Simulation summary

* orthorhombic bromine (space group Cmce): DFT (LDA) calculated energy gap 0.86 eV
* orthorhombic ULi3O4 (space group Pmmm): DFT-r2SCAN calculated energy gap 0.89 eV
* tetragonal FeHg (space group P4/mmm): PBEsol+DMFT (remark: not the ground state) calculated energy gap 0.00 eV
* trigonal Cu2Ni3Ag (space group P-3m1): DFT-HSE06 calculated energy gap 0.00 eV
* NbIr (space group P4/mmm), -1% uniaxial strain along [001]: GW (G0W0@PBEsol) calculated energy gap 0.00 eV; vs measured: unstrained NbIr (phase not stated): band gap = 0 eV (a metal, no gap)
* monoclinic Sn2HgPbSeS3 (space group Cm): DFT (LDA) calculated energy gap 0.00 eV
* Ca3Ag2Zn2P4 (space group P-3m1): DFT-HSE06 calculated energy gap 0.00 eV
* Cs2KCrF6 (space group Fm-3m): HSEsol calculated energy gap 5.86 eV
* orthorhombic ZnCu2GeTe4 (space group Ama2), -0.75% uniaxial strain along [010]: DFT-HSE06 calculated energy gap 0.36 eV
* monoclinic SbAs3Se6 (space group P21/m): GW (G0W0@HSE06) calculated energy gap 1.03 eV
* LuCo (space group Pm-3m): SCAN calculated energy gap 0.00 eV
* TiTe2 (space group P63/mmc): r²SCAN+D3(BJ) calculated energy gap 0.00 eV; vs measured: TiTe2 (P-3m1): band gap = 0 eV (metallic, no gap)